Calculated properties

r²SCAN predicts that Fe3 Mn1 [P6<sub>3</sub>/mmc] has a cell volume per atom of 13.0 Å³/atom.

r²SCAN gives CdSiF6 [R-3] a cell volume per atom of 12.3 Å³/atom.

GGA-PBEsol gives Li2 P1 Pb2 Sb1 [R3m] a cell volume per atom of 26.5 Å³/atom.

HSE predicts that Fe1 Pt2 Sb1 [I4/mmm] (remark: doubtful: it relaxed to a cell whose proportions differ from the given one's by over 8%) has a cell volume per atom of 16.5 Å³/atom.

SCAN+rVV10 gives Cr1 Rh2 [P6<sub>3</sub>/mmc] a cell volume per atom of 12.8 Å³/atom.

GGA-PBEsol predicts that K2HfF4Cl2 [C2/m] has a cell volume per atom of 20.5 Å³/atom.

MS1 predicts that K2NiF4-type barium orthostannate (uniaxial [100] strain of +3%) has a cell volume per atom of 16.9 Å³/atom. When unstrained Ba2SnO4 (I4/mmm) is measured, the volume is 16.17 Å³/atom (diffraction).

LDA gives Au2 Sb1 [Fm-3m] a cell volume per atom of 21.9 Å³/atom.

r²SCAN gives Br2 Cl1 H1 K4 [P2/m] (biaxial ε<sub>∥</sub> = +0.75%, (001) plane) a cell volume per atom of 32.3 Å³/atom.

rigid-ion Morse (force field) gives titanium orthosilicate [I-4] a cell volume per atom of 20.0 Å³/atom.

r²SCAN predicts that BaPtCd3 [I4mm] has a cell volume per atom of 26.0 Å³/atom.

GGA-PBEsol gives ordered GaP<sub>0.6</sub>Sb<sub>0.4</sub> [Imm2] a cell volume per atom of 23.1 Å³/atom.

SevenNet-l3i5+D3(BJ) (machine-learned potential) predicts that antimony tribromide [P-1] has a cell volume per atom of 33.4 Å³/atom. Measurements on SbBr3 (P212121) find a volume of 34.39 Å³/atom (diffraction).

GGA-PBEsol gives LiLa2CuO2S2 [P-4m2] (+0.8% biaxial strain in the (100) plane) a cell volume per atom of 16.7 Å³/atom.

GGA-PBEsol gives C3 Ta1 Ti1 W1 [Imm2] a cell volume per atom of 10.3 Å³/atom.

AM05 gives VIr3Al2 [P4/mmm] a cell volume per atom of 13.4 Å³/atom.